At the Stillinger-Weber (force field) level, Hg3 S1 Te2 (P3m1) shows an atomic volume of 30.5 Å^3/atom.
At the r²SCAN level, the gallium oxide GaO (P41212) shows an atomic volume of 16.2 Å^3/atom.
According to PET-OMat-S+D3(BJ) (machine-learned potential), Br6 Ge1 K2 (I4/m) has an atomic volume of 30.6 Å^3/atom.
According to r²SCAN+D3(BJ), C18H12 (C2/c) (at 0.5 GPa) has an atomic volume of 8.9 Å^3/atom. When C18H12 (C2/c) at ambient pressure is measured, the volume is 9.49 Å³/atom (125 K, diffraction).